Simulation summary

| formula | space group | case | theory | result | measured |
|---|---|---|---|---|---|
| ZnPbSn₂P₃Sb | #1 | -1% isotropic strain within the (100) plane | r²SCAN | lattice constant a 6.090 Å; b 6.127 Å; length of lattice vector c 6.818 Å; crystallographic density Dx 5.517 g/cm3; mean nearest-neighbour distance 2.532 Å; distance from lead to the closest atom in its first coordination shell 2.833 Å | - |
| Ag2ScBO4 | I-4 | - | r²SCAN | lattice constant a 4.834 Å; length of lattice vector c 8.287 Å; crystallographic density Dx 5.755 g/cm3; mean nearest-neighbour distance 1.768 Å | - |
| CaMgAsCl | #166 | - | HSE06+D3 | lattice constant a 4.282 Å; length of lattice vector c 37.46 Å; crystallographic density Dx 2.928 g/cm3; mean nearest-neighbour distance 2.693 Å; distance from calcium to the closest atom in its first coordination shell 2.777 Å; first-shell Ca bond distance (max.) 3.066 Å | - |
| Rh2O3(II)-type gallium sesquioxide | - | +2% isotropic strain within the (100) plane | r²SCAN | lattice constant a 7.210 Å; b 5.096 Å; length of lattice vector c 5.213 Å; crystallographic density Dx 6.500 g/cm3; mean nearest-neighbour distance 1.955 Å; distance from oxygen to the closest atom in its first coordination shell 1.949 Å | unstrained Ga2O3 (alpha, R-3c): density 6.44 g/cm³ |
| Mg2GaSi | C2 | - | GGA-PBEsol | lattice constant a 4.078 Å; b 9.588 Å; length of lattice vector c 3.897 Å; crystallographic density Dx 3.191 g/cm3; mean nearest-neighbour distance 2.584 Å; mean nearest-neighbour (NN) distance of silicon for a coordination number of 9 2.777 Å | - |
| HgTl₂SnBr₄ | #12 | - | GGA-PBEsol | lattice constant a 13.32 Å; b 4.421 Å; length of lattice vector c 9.285 Å; crystallographic density Dx 6.853 g/cm3; mean nearest-neighbour distance 3.050 Å; β (conventional cell) 111.7 deg | - |
| Cu₂InBS₄ | #82 | - | HSE06 | lattice constant a 5.265 Å; length of lattice vector c 10.22 Å; crystallographic density Dx 4.468 g/cm3; mean nearest-neighbour distance 2.108 Å | - |
| HfTiNi₂Ge₄ | #99 | under 10 GPa pressure | r²SCAN | lattice constant a 3.668 Å; length of lattice vector c 8.435 Å; crystallographic density Dx 9.282 g/cm3; mean nearest-neighbour distance 2.491 Å; average nearest-neighbor distance at the 12-coordinate Hf site 2.801 Å | - |
| aluminum(III) oxide | #36 | +3% isotropic strain within the (001) plane | r²SCAN | lattice constant a 9.967 Å; b 5.675 Å; length of lattice vector c 4.834 Å; crystallographic density Dx 2.477 g/cm3; mean nearest-neighbour distance 1.739 Å; distance from oxygen to the closest atom in its first coordination shell 1.701 Å | unstrained Al2O3 (phase not stated): density 3980 kg/m³ (ceramic, 99.5% Al2O3) |
| Li₂MgCl₂Br₂ | #65 | - | r²SCAN | lattice constant a 7.406 Å; b 10.86 Å; length of lattice vector c 3.744 Å; crystallographic density Dx 2.966 g/cm3; mean nearest-neighbour distance 2.587 Å | - |
| C2H6Zn | P21/c | at 0.5 GPa | HSE06+D3 | lattice constant a 3.888 Å; b 6.772 Å; length of lattice vector c 7.378 Å; crystallographic density Dx 1.870 g/cm3; mean nearest-neighbour distance 1.186 Å; distance from zinc to the closest atom in its first coordination shell 1.935 Å | C2H6Zn (P21/c): a = 7.457 Å (single crystal, 150 K, single-crystal X-ray diffraction, on the paper's own axes) |
| HfNb₃PdIn | #1 | - | r²SCAN | lattice constant a 5.658 Å; b 5.662 Å; length of lattice vector c 7.263 Å; crystallographic density Dx 10.22 g/cm3; mean nearest-neighbour distance 2.815 Å | - |
| MnCo₃Al₂ | #123 | - | r²SCAN | lattice constant a 2.853 Å; length of lattice vector c 8.482 Å; crystallographic density Dx 6.871 g/cm3; mean nearest-neighbour distance 2.457 Å; mean nearest-neighbour (NN) distance of manganese for a coordination number of 8 2.465 Å | - |
| half-Heusler HfPdSn | - | +1.2% isotropic strain within the (111) plane | r²SCAN | lattice constant a 6.351 Å; crystallographic density Dx 10.47 g/cm3; mean nearest-neighbour distance 2.723 Å; distance from tin to the closest atom in its first coordination shell 2.730 Å; first-shell Sn bond distance (max.) 2.757 Å; perpendicular strain ε⊥ along the (111) normal -0.854 % | unstrained HfPdSn (F-43m): a = 6.299 Å (diffraction) |
| Nb2MoCo | P4/mmm | +2.4% uniaxial strain along [001] | r²SCAN | lattice constant a 3.176 Å; length of lattice vector c 6.300 Å; crystallographic density Dx 8.903 g/cm3; mean nearest-neighbour distance 2.737 Å; distance from molybdenum to the closest atom in its first coordination shell 2.756 Å; first-shell Mo bond distance (max.) 3.176 Å | - |
| Cs₂SeI₄ | #139 | -3% isotropic strain within the (001) plane | r²SCAN | lattice constant a 8.203 Å; length of lattice vector c 10.60 Å; crystallographic density Dx 3.970 g/cm3; mean nearest-neighbour distance 3.142 Å; distance from cesium to the closest atom in its first coordination shell 3.929 Å; first-shell Cs bond distance (max.) 3.929 Å | - |